When rutile SnO2 in P42/mnm (-1% biaxial strain in the (001) plane) is calculated with PBE, the volume per atom is 12 Å³/atom. As measured, unstrained SnO2 (P42/mnm) has a volume of 11.97 Å³/atom (diffraction). We ran PBEsol on Ti<sub>2</sub>CaSrO<sub>6</sub> in P4mm and found that its volume per atom is 12 Å³/atom. When PtHfS<sub>4</sub> in P2/m (biaxial ε<sub>∥</sub> = -1.2%, (100) plane) is calculated with rev-vdW-DF2, the volume per atom is 20 Å³/atom. We ran WC on ordered GaTe<sub>0.5</sub>S<sub>0.5</sub> in R-3m and found that its volume per atom is 21 Å³/atom. We ran PET-OMAD-S+D3(BJ) (machine-learned potential) on beta-lithium aluminum hydride (-1% uniaxial strain parallel to [001]) and found that its volume per atom is 8 Å³/atom. Measurements on unstrained LiAlH4 (P21/c) find a volume of 11.47 Å³/atom (diffraction). When GaSc<sub>4</sub>YN<sub>6</sub> in C2 is calculated with PBE, the volume per atom is 12 Å³/atom. We ran PBE+D3(BJ) on MoNbS<sub>3</sub>Se in P3m1 and found that its volume per atom is 19 Å³/atom. We ran PBE on AlInCdO<sub>4</sub> in R3m (at a pressure of 3 GPa) and found that its volume per atom is 12 Å³/atom. When TaSiC<sub>2</sub> in P6<sub>3</sub>mc (at a pressure of 3 GPa) is calculated with r2SCAN, the volume per atom is 12 Å³/atom. When niobium is calculated with SCAN, the volume per atom is 18 Å³/atom. In experiments on it, the volume is 18.07 Å³/atom (diffraction). When B1 lead sulfide is calculated with PBEsol, the volume per atom is 26 Å³/atom. Experimentally, it has a volume of 26.15 Å³/atom (diffraction). We ran PBEsol on tantalum dioxide in Fm-3m (at a pressure of 6 GPa) and found that its volume per atom is 10 Å³/atom. In experiments on TaO2 (I41/a) at ambient pressure, the volume is 11.31 Å³/atom (diffraction). We ran MACE-MPA-0 (machine-learned potential) on HfTi3O8 in I4/mmm and found that its volume per atom is 10 Å³/atom. When SnTi<sub>2</sub>Ba<sub>3</sub>O<sub>9</sub> in Pmm2 (+3% uniaxial strain parallel to [010]) is calculated with rigid-ion Morse (force field) (remark: doubtful), the volume per atom is 13 Å³/atom. When shandite-type Pb<sub>2</sub>Pd<sub>3</sub>S<sub>2</sub> is calculated with SevenNet-0 (machine-learned potential), the volume per atom is 22 Å³/atom. When LiAgS in Cmcm is calculated with PET-OMat-S (machine-learned potential) (remark: doubtful: it relaxed to a cell whose proportions differ from the given one's by over 8%), the volume per atom is 20 Å³/atom. We ran PET-OMat-S (machine-learned potential) on ordered InAs<sub>0.75</sub>Sb<sub>0.25</sub> in Cm (biaxial ε<sub>∥</sub> = +1%, (001) plane) and found that its volume per atom is 32 Å³/atom. When AlBC in P-6m2 is calculated with LDA, the volume per atom is 9 Å³/atom. We ran PBEsol on AlBP<sub>2</sub> in P3m1 and found that its volume per atom is 16 Å³/atom. When 4H-zinc sulfide is calculated with PBEsol, the volume per atom is 19 Å³/atom. Experimentally, ZnS (P63mc) has a volume of 19.81 Å³/atom (4-layer polytype, diffraction). We ran PET-OMat-S (machine-learned potential) on IrTiO<sub>3</sub> in R-3 and found that its volume per atom is 11 Å³/atom. When GaAuOTe in R3m (at a pressure of 2 GPa) is calculated with LDA, the volume per atom is 17 Å³/atom. When HfSi<sub>2</sub>C<sub>2</sub>Sn in P3m1 is calculated with PBEsol, the volume per atom is 16 Å³/atom. When zinc telluride in P6<sub>3</sub>mc is calculated with RPBE, the volume per atom is 31 Å³/atom. In experiments on ZnTe (F-43m), the volume is 28.22 Å³/atom (diffraction). When SnWO5 in Amm2 is calculated with SevenNet-0 (machine-learned potential), the volume per atom is 15 Å³/atom. We ran GFN1-xTB (tight binding) on In2PAs in P-4m2 and found that its volume per atom is 27 Å³/atom. When ordered Ge<sub>0.5</sub>Sn<sub>0.5</sub>C in P-6m2 is calculated with rVV10, the volume per atom is 18 Å³/atom. We ran PBE on Mo2Co in Fm-3m and found that its volume per atom is 16 Å³/atom. When HfSn3O8 in I-42m is calculated with SevenNet-l3i5 (machine-learned potential), the volume per atom is 12 Å³/atom. When Cd<sub>3</sub>SSe<sub>2</sub> in Cm (-0.5% uniaxial strain parallel to [001]) is calculated with r2SCAN, the volume per atom is 28 Å³/atom. When 2H-SiC in P63mc (started as wurtzite) is calculated with RPBE, the volume per atom is 11 Å³/atom. When it is measured, the volume is 10.34 Å³/atom (diffraction). We ran PBEsol on SnCu<sub>2</sub>Ag in Pmm2 (-0.75% uniaxial strain parallel to [001]) and found that its volume per atom is 15 Å³/atom.